Compound & Space group & measured & Method & Theoretical band gap [eV] \\
\hline
HgCs$_{2}$S$_{2}$ & Pbam, #55 & - & DD-r2SCANH with spin-orbit coupling & 4.3 \\
antifluorite rubidium oxide & Fm$\bar{3}$m, #225 & - & HSE06 with spin-orbit coupling & 2.7 \\
cesium chromium trichloride & I4/mcm, #140 & - & HSE06+D3 & 3.0 \\
gallium oxychloride & Pca2$_{1}$, #29 & - & HSE06+D3 & 4.4 \\
MgSrGe$_{2}$O$_{6}$ & C2/m, #12 & - & HSE06 & 5.5 \\
NbOF3 & Fmmm & - & HSE06 & 4.7 \\
orthorhombic bismuth triborate & - & BiB3O6 (C2): band gap = 4.55 eV (single crystal) & HSE06 & 5.4 \\
NiGeS & Pmn2$_{1}$, #31 & - & r2SCAN & 0.0 \\
rutile titanium dioxide & - & band gap = 3.1 eV (rutile, nominal reported gap) & HSE06 & 3.4 \\
RhAsO & Pca2$_{1}$, #29 & - & HSE06 & 2.2 \\
Bi$_{3}$CsO$_{5}$ & R3m, #160 & - & r2SCAN & 2.0 \\
Re$_{3}$TlSe$_{4}$Cl$_{2}$ & P$\bar{1}$, #2 & - & G0W0 with spin-orbit coupling & 2.3 \\